DFT results

## AlGaO$_3$ (No. 161), +2% biaxial strain in (11-20), no Poisson relaxation
PBEsol results
energy relative to the unstrained cell: 10.93 meV/atom
mean in-plane stress, positive in tension: 9.658 GPa

## CoNiO$_4$, 2D form, uniaxial strain of +1% parallel to the shortest primitive vector
PBE results
work function: 7.67 eV

## diamond-cubic germanium (No. 227)
optB88-vdW results
remark: without LO-TO splitting
highest zone-center phonon: 258 cm⁻¹
experiment: highest zone-centre phonon = 300 cm⁻¹ (at room temperature, by Raman spectroscopy, on intrinsic Ge)

## ordered CdGa$_{1.5}$Al$_{1.5}$ (No. 115)
WC results
remark: doubtful: it includes the strain energy of another functional's geometry
formation energy: 0.09 eV per atom

## ZrSiC2 (P3m1)
PBE results
remark: doubtful: it includes the strain energy of another functional's geometry
formation energy: -0.07 eV per atom

## face-centered cubic titanium
CHGNet 0.3.0 (machine-learned potential) results
bulk modulus: 84 GPa
experiment: Ti (P63/mmc): bulk modulus = 106 GPa (298 K)

## CdMnSe$_2$ (No. 6), under biaxial strain of +2% in the (100) plane
mBJ results
calculated band gap: 2.12 eV

## TaNb$_2$Co$_8$Ni (No. 25)
PBE results
largest spin moment on one atom: 0.648 μB

## GeBi$_2$Sb$_2$Te$_7$ (No. 164)
MACE-MPA-0 (machine-learned potential) results
remark: doubtful: it includes the strain energy of another functional's geometry
formation energy: -0.20 eV per atom

## half-Heusler MgNiBi, at 3 gigapascals
PBE results
volume: 19.8 Å³ per atom

## BeLa2As2Te (P-6m2)
PBE results
volume: 34.2 Å³ per atom

## ordered Mg$_{0.5}$Hg$_{0.5}$Cl$_2$ (No. 115)
GW (G0W0@PBE) results
calculated smallest direct gap: 4.283 eV